How well do first-principles methods describe ErAgSe2 (P212121)?

### Volume
| source | value | notes |
|---|---|---|
| r2SCAN+rVV10 | 23.85 Å³/atom | calculated |
| r²SCAN | 24.33 Å³/atom | calculated |
| experiment | 24.69 Å³/atom | diffraction |
| experiment | 24.79 Å³/atom | diffraction |

### Density
| source | value | notes |
|---|---|---|
| r²SCAN | 7.39 g/cm³ | calculated |
| r2SCAN+rVV10 | 7.54 g/cm³ | calculated |
| experiment | 7.32 g/cm³ | directly measured, not X-ray density |
| experiment | 7.25 g/cm³ | orthorhombic, AgErSe2 type, direct density measurement |